First-principles data

rock-salt thulium mononitride was studied in the Hubbard-I limit (on PBEsol, with multiplets scaled to measurement), where its f ion's valence in the Hubbard-I limit equals 3 and its energy to bring an electron from the filled bands into the f shell, in the Hubbard-I limit equals 4.4 eV. Within the Hubbard-I limit (on PBEsol, with multiplets scaled to measurement), SmTlPb2 in P4/mmm is found to have a f ion's valence in the Hubbard-I limit of 3 and an energy to bring an electron from the filled bands into the f shell, in the Hubbard-I limit of 0.5 eV. matlockite-type europium oxide chloride was studied in the Hubbard-I limit (on PBEsol, with multiplets scaled to measurement), where its f ion's valence in the Hubbard-I limit equals 3 and its energy to bring an electron from the filled bands into the f shell, in the Hubbard-I limit equals 3.1 eV. Within the Hubbard-I limit (on PBEsol, with multiplets scaled as the lanthanides' are), U3ScBi2Te3 in P63/mcm is found to have a f ion's valence in the Hubbard-I limit of 3 and an energy to bring an electron from the filled bands into the f shell, in the Hubbard-I limit of 3.5 eV. Within the Hubbard-I limit (on PBEsol, with multiplets scaled as the lanthanides' are), uranium(III) nitride (UN) in R-3m is found to have a f ion's valence in the Hubbard-I limit of 4 and an energy to bring an electron from the filled bands into the f shell, in the Hubbard-I limit of 0.5 eV. YbSbO4 in Cmmm was studied in the Hubbard-I limit (on PBEsol, with multiplets scaled to measurement), where its f ion's valence in the Hubbard-I limit equals 3 and its energy to bring an electron from the filled bands into the f shell, in the Hubbard-I limit equals 4.2 eV. EuHf(BO3)2 in R-3 was studied in the Hubbard-I limit (on PBEsol, with multiplets scaled to measurement), where its f ion's valence in the Hubbard-I limit equals 2. Within the Hubbard-I limit (on PBEsol, with multiplets scaled to measurement), EuPdSn in Pnma is found to have a f ion's valence in the Hubbard-I limit of 2.